crystal  space group  case  functional  remark  result  lab value
InSc2BN4  Cm  +1.5% biaxial strain parallel to (010)  PBEsol  -  lowest optical phonon at the zone centre (negative if imaginary) -446.8 cm⁻¹  -
L11 CoPt  -  -  PBEsol  -  density of states within about 0.2 eV of the Fermi level 1.030 states/eV per atom; mean Fermi velocity 4.036 10⁵ m/s; spin polarisation near the Fermi level -64.53 %; largest spin moment on one atom 1.853 μB; Drude plasma energy (mean over directions) 6.943 eV; Drude plasma energy (in the basal plane) 7.557 eV  CoPt (P4/mmm): ordered moment 1.7 μB (for Co, on a powder)
Ta2AsP  P-6m2  uniaxial strain ∥ [11-20]: +2%  PBEsol  -  volume 16 Å³/atom  -
CdSnO3  C2/m  -  HSE06@PBE  -  calculated smallest direct gap 1.844 eV  CdSnO3 (Pnma): band gap 3.0 eV (powder)
Mg5ZnO6  C2/m  +1.2% biaxial strain parallel to (001)  PBE+D3  doubtful  hole mass (harmonic mean over directions) 2.148 m_e  -
SiC7  P-43m  -  PBE+D3(BJ)  -  calculated smallest direct gap 2.928 eV  -
InSe  R3m  -  PBE+D3  -  lowest optical phonon at the zone centre (negative if imaginary) 40.10 cm⁻¹  -
Na6ZnGe2  C2/m  on the lattice of Na6ZnSn2  optB88-vdW  -  calculated band gap 0.0 eV  -
Bi2O3  Fdd2  -1% biaxial strain parallel to (010)  PBEsol  doubtful  mean distance to the nearest neighbour 2.227 Å; shortest distance from O to its first shell of neighbours 2.222 Å  -
InScO3  C2/m  +3% biaxial strain in the (010) plane  PBE  -  mean in-plane stress, positive in tension 7.689 GPa  -
IrRhCo2  R-3m  [0001]–[1-100] shear strain: +2.25%  PBE  -  calculated band gap 0.0 eV  -
PbSnSe2  R-3m  -  PBE  -  volume 29 Å³/atom  -